Calculated properties

1. CoFe4B2P (I4/mcm, tetragonal): DFT (r2SCAN) magnetic moment 1.2 μB/atom; vs experiment: CoFe4B2P (alloy, tetragonal Cr5B3 type, I4/mcm): saturation moment per atom 0.8387 μB (5 K, SQUID magnetometry)
2. Nb3S2 (I4/mmm, tetragonal): rev-vdW-DF2 magnetic moment 0.0 μB/atom
3. BiLa3Se6 (Cmc2_1, orthorhombic): DFT (r2SCAN) compression modulus 46 GPa
4. C40 TaGe2: isotropic Eliashberg theory in r2SCAN superconducting critical temperature T_c (isotropic Migdal–Eliashberg, r2SCAN) 3.0 K; vs experiment: superconducting temperature 1.93 K (C40, bulk specimen)
5. MgSc3N (Pm-3m, cubic): DFT (r2SCAN) magnetic moment 0.0 μB/atom
6. NbZr2C(101) (C2/m, monoclinic): DFT (r2SCAN) specific surface energy 1.4 J/m2
7. TaNdO4 (P2/c, monoclinic): DFT (r2SCAN) compression modulus 159 GPa
8. Zn4Zr3Mg(100) (I4/mmm, tetragonal): DFT (r2SCAN) work function 4.2 eV
9. Ti3Sn7O20 (Cmmm), (010) surface: DFT (r2SCAN) IP 7.6 eV
10. TiTa2Mo (F-43m): r2SCAN+rVV10 photon-energy span of the hyperbolic band 0.00 eV, chroma 4, L* colour parameter 74, color coordinate a* 3, b* value -3, smallest principal plasma frequency ħω_p 7.71 eV
11. Sb3Se4 (R-3m, rhombohedral): optB86b-vdW D_calc 5.97 g/cm3, formation energy with respect to competing phases 58 meV/atom, Fermi-level density of states 0.44 per eV per atom
12. Hg5Te4Se (R3m): Boltzmann equation in r2SCAN+rVV10 average frequency-normalised phonon broadening at room temperature from r2SCAN including dispersion interactions 14.4 %